| crystal | space group | method | volume [Å³/atom] | measured |
|---|---|---|---|---|
| CsRbV₂N₄ | F4̄3m, cubic | DFT-r2SCAN | 18 | - |
| Ca₃Zn₅Ru₂O₁₂ | R32, rhombohedral | SevenNet-l3i5 (machine-learned potential) | 12 | - |
| FrAgSnCl₆ | P312, trigonal | DFT-PBEsol | 34 | - |
| FeRuCoNi | Fmmm, orthorhombic | PET-OMat-S (machine-learned potential) | 12 | - |
| TaW₆ | R3̄, rhombohedral | PET-OMat-S (machine-learned potential) | 16 | - |
| Mg₄HfZr₃Rh₄Ga₄ | P4̄3m, cubic | MS0 | 17 | - |
| CoAuAgSn₂ | P3m1, trigonal | DFT-PBEsol | 19 | - |
| BaSrCa₂Zn₂N₄ | Amm2, orthorhombic | HISS | 19 | - |
| HfNi₆Sb | P4/mmm, tetragonal | DFT-PBEsol | 12 | - |
| Ni₂SeTe₂ | P1̄, triclinic | PET-OMat-S (machine-learned potential) | 21 | - |
| UO₃ | Pm3̄m, cubic | MACE-MPA-0 (machine-learned potential) | 18 | volume 17.82 Å³/atom (diffraction) |
| YCuSi | P6̄m2, hexagonal | PET-OMat-S (machine-learned potential) | 19 | YCuSi (P63/mmc): volume 18.49 Å³/atom (diffraction) |
| FeNiGe₄ | Cmmm, orthorhombic | DFT-HSE06 | 17 | - |
| CaSe | P6₃/mmc, hexagonal | MACE-MPA-0 (machine-learned potential) | 27 | - |
| YRh₂Sn | P6₃/mmc, hexagonal | DFT-r2SCAN | 19 | - |
| CsHg₂GaTe₄ | I222, orthorhombic | DFT-HSE06 | 41 | - |